Formula & Space group & Case & Theory & Remark & Result & measured \\
\hline
hcp yttrium & - & under an applied pressure of 1.5 GPa & GGA-PBEsol & - & volumetric change -3.359 % & - \\
hexagonal Mg₅In & P-62m, hexagonal & biaxially strained by +2.4% in the (0001) plane, cell otherwise fixed & GGA-PBEsol & doubtful & density of states N(E) averaged over approximately EF ± 0.2 eV 0.433 states/eV per atom & - \\
skutterudite iron triantimonide & - & under uniaxial strain of -0.8% in the [111] direction & GGA-PBE & - & density of states N(E) averaged over approximately EF ± 0.4 eV 0.735 states/eV per atom; degree of spin polarisation around EF -68.47 %; largest local spin magnetic moment μ_spin 1.006 μ_B; strain energy Es 0.451 meV per atom; applied uniaxial stress (σ > 0 for tension) -0.731 GPa & - \\
orthorhombic InGa₃PAs₃ & Pmm2, orthorhombic & under uniaxial strain of +3% in the [010] direction & GGA-PBE & - & distance from In to its farthest first-shell neighbor 2.672 Å; mean transverse normal strain -0.673 % & - \\
Zr2S3Se & - & sheet, +0.8% biaxial strain in its plane & LDA+SOC & doubtful & directional harmonic mean hole mass ⟨1/mh*⟩⁻¹ 1.392 mₑ & - \\
Ge2Sb2Se2Te3 & Cm & -1.5% biaxial strain in the (100) plane & r²SCAN & - & volume per atom 29.2 Å³ per atom & - \\
trigonal Cu₂AuCl₃ & P-3m1, trigonal & - & GGA-PBE & doubtful: it includes the strain energy of another functional's geometry & formation enthalpy -0.09 eV/atom & - \\
tetragonal Ba₃Mg₂Bi₃ & P-4m2, tetragonal & under an applied pressure of 4.5 GPa & PET-OMat-S (machine-learned potential) & - & volume per atom 34.2 Å³ per atom & - \\
orthorhombic Ga₄NPAs₂ & Ama2, orthorhombic & - & GGA-PBEsol & - & formation enthalpy -0.30 eV/atom & - \\
orthorhombic W₃MoS₈ & Pmm2, orthorhombic & under biaxial strain of +1.6% in the (010) plane & HSE06@PBE & - & theoretical VBM–CBM gap 1.26 eV & Mo0.25W0.75S2 (alloy, P63/mmc): band gap 2.27 eV (1 layer, 300 K, scanning tunnelling spectroscopy) \\
orthorhombic Mg₂Zn₃O₅ & Imm2, orthorhombic & under uniaxial strain of +1% in the [100] direction & GGA-PBEsol & - & lattice constant a 3.265 Å; unit-cell parameter b 16.12 Å; cell parameter along the c axis 4.518 Å; mass per unit volume 4.537 g/cm3; average nearest-neighbor distance 1.972 Å; minimum first-shell coordination distance d_min of O 1.969 Å & - \\
monoclinic WMo₂S₄Se₂ & Cm, monoclinic & under uniaxial strain of +1.5% in the [010] direction & DFT-LDA & - & theoretical VBM–CBM gap 0.74 eV & - \\